Computed values

r2SCAN run on K2NaAlF6 in Fm-3m finished: average volume per atom = 13.2 Å³/atom [expt.: volume = 13.36 Å³/atom (diffraction)]
PBEsol run on ordered ZnSe0.5Te0.5, freestanding sheet, at the lattice parameters of Sn2SeTe (remark: doubtful: a control may not isolate what it is meant to, or may not be quite as described) finished: ionization potential = 5.59 eV
SCAN run on BeS2 in Cccm, +4.5% biaxial strain in the (001) plane finished: hole eff. mass (directional harmonic avg.) = 0.365 mₑ, strain energy = 27.23 meV per atom, average in-plane normal stress (+ tensile, − compressive) = 4.231 GPa
LDA run on Ga2AlN3 in P3m1 finished: average volume per atom = 10.9 Å³/atom
rev-vdW-DF2 run on boron nitride in P-6m2, pressurized to 1 GPa finished: length of lattice vector a = 2.508 Å, c-axis lattice parameter = 6.324 Å, calculated density = 2.392 g/cm^3, average nearest-neighbor distance ⟨dNN⟩ = 1.448 Å, minimum first-shell distance around B = 1.448 Å, first-shell B bond distance (max.) = 1.448 Å [expt.: BN (zincblende, F-43m) at ambient pressure: density = 3.45 g/cm³ (298 K); BN (α, hexagonal, P-6m2) at ambient pressure: a = 2.504, c = 6.661 Å]
rVV10 run on InB2N2P in Cm finished: formation energy per atom = -0.21 eV atom⁻¹
PBE run on Al4C2Si in R3m (remark: doubtful: it includes the strain energy of another functional's geometry) finished: formation energy per atom = 0.16 eV atom⁻¹
r2SCAN+SOC run on LaIrSi3 in I4mm, -2% (001) biaxial strain finished: density of states within about 0.2 eV of the Fermi energy = 0.276 states/eV per atom, strain energy = 11.08 meV per atom, average in-plane normal stress (+ tensile, − compressive) = -5.029 GPa
HSE06@PBE run on Hf2ZrSiO8 in Cm, pressurized to 5 GPa finished: calculated minimum direct band gap = 5.558 eV
SevenNet-0 (machine-learned potential) run on ordered Ge1.5Si1.5N4 in C2, +0.8% (001) biaxial strain finished: strain energy = 1.894 meV per atom, average in-plane normal stress (+ tensile, − compressive) = 3.535 GPa
LDA run on Ge4Sn in I-4m2 finished: θD^el = 320.1 K
PBE run on ErMnCu4Sn in Pnma finished: length of lattice vector a = 8.223 Å, b = 5.100 Å, c-axis lattice parameter = 10.65 Å
PBE+U run on Ba4CoNbO8 in Cmmm finished: length of lattice vector a = 5.873 Å, b = 13.18 Å, c-axis lattice parameter = 5.856 Å
PET-OMat-S (machine-learned potential) run on aluminium tantalate in P2/c, pressurized to 5 GPa finished: average volume per atom = 10.1 Å³/atom [expt.: AlTaO4 (C2/m) at ambient pressure: volume = 11.73 Å³/atom (diffraction)]
PBEsol run on Li2CuBr3 in P-3m1 finished: G_Hill = 14.59 GPa, Hill-averaged Young's modulus = 38.76 GPa, c11 = 60.18 GPa, c12 = 29.20 GPa, c13 = 25.07 GPa
PET-OMat-S+D3(BJ) (machine-learned potential) run on Al2O3 in R-3, +1.6% biaxial strain in the (0001) plane finished: strain energy = 7.545 meV per atom, average in-plane normal stress (+ tensile, − compressive) = 8.181 GPa